DFT results

According to DFT (LDA), aluminum substituting for germanium in a sheet of germanium diselenide (x_Al = 8.33%) has a calculated maximum gap around the Fermi energy of 0.626 eV and a calculated HOMO-LUMO energy gap ΔEHL of 0.000 eV.
According to DFT (r2SCAN), the (0 0 1) surface plane of W2Mo intermetallic (space group I4/mmm) (film 9.4 angstroms in thickness) has a calculated bandgap energy of 0.0 eV.
According to PBE+D3(BJ), a neutral Al-on-Ga antisite in Li2GaAlTe4 (space group I-4) (32-atom cell, from the pure elements) (remark: doubtful: it includes the strain energy of another functional's geometry) has a formation energy of -0.3 eV.
According to BLYP, a 2D sheet of ordered Sn0.75Ge0.25O (remark: doubtful) has an electron affinity χ of 2.6 eV.
Experimentally, NbSe2 (P63/mmc) has a work function of 5.9 eV. At the PBE+D3(BJ) level, a sheet of NbSe2 (space group P63/mmc) (2 layers) shows a workfunction of 5.5 eV.
At the hybrid DFT (HSE06) level, ordered YSc0.5Al0.5N2 (space group R3m) shows a calculated maximum gap around the Fermi energy of 1.199 eV and a calculated HOMO-LUMO energy gap ΔEHL of 1.199 eV.
According to PET-OMat-S (machine-learned potential), BiNi2AsP2 (space group P21) has a cell volume per atom of 17 Å^3/atom.
According to rev-vdW-DF2, CoNi2Cl5Br (space group Cm) has an avg. distance from Ni to its 6 NNs of 2.402 angstrom and an avg. distance from Co to its 6 NNs of 2.456 angstrom.
According to DFT (r2SCAN), SnPbPBr (space group P2/m) has an E_f of -0.4 eV/atom.
Measurements on Te (P3221) find a band gap of 0.33 eV (298 K). According to DFT (r2SCAN), trigonal Te (space group P3221) has a calculated lowest direct bandgap of 0.587 eV.
According to mBJ, GeSi2N4 (space group Cc) has a calculated bandgap energy of 4.3 eV.
According to DFT (r2SCAN), Sn2TiSiO8 (space group P3m1) has an E_f of -2.2 eV/atom.
According to DFT-PBE, the neutral selenium vacancy (7-fold site) in K6MnSe4 (potassium manganese selenide) (space group P63mc) (supercell of 44 atoms) has a net spin magnetization integrated over the cell of 20 Bohr magnetons and a maximum atom-resolved spin moment of 4.756 Bohr magnetons.
According to DFT (LDA), a neutral Sb-on-Te antisite (site 7 of 7) in GeBiSb3Te7 (space group P3m1) (36-atom cell, from the pure elements) has a formation energy of 0.5 eV.
At the DFT-PBEsol level, a 2D sheet of CrTiBr2Cl4 shows an E_f of -1.4 eV/atom.
At the DFT-PBE level, titanium substituting for yttrium in sodium yttrium fluoride (space group R-3m) (1/4 substitution) shows a lattice parameter along the a axis of 3.890 angstrom and a mean distance between the dopant and its 8 nearest neighbours of 2.171 angstrom.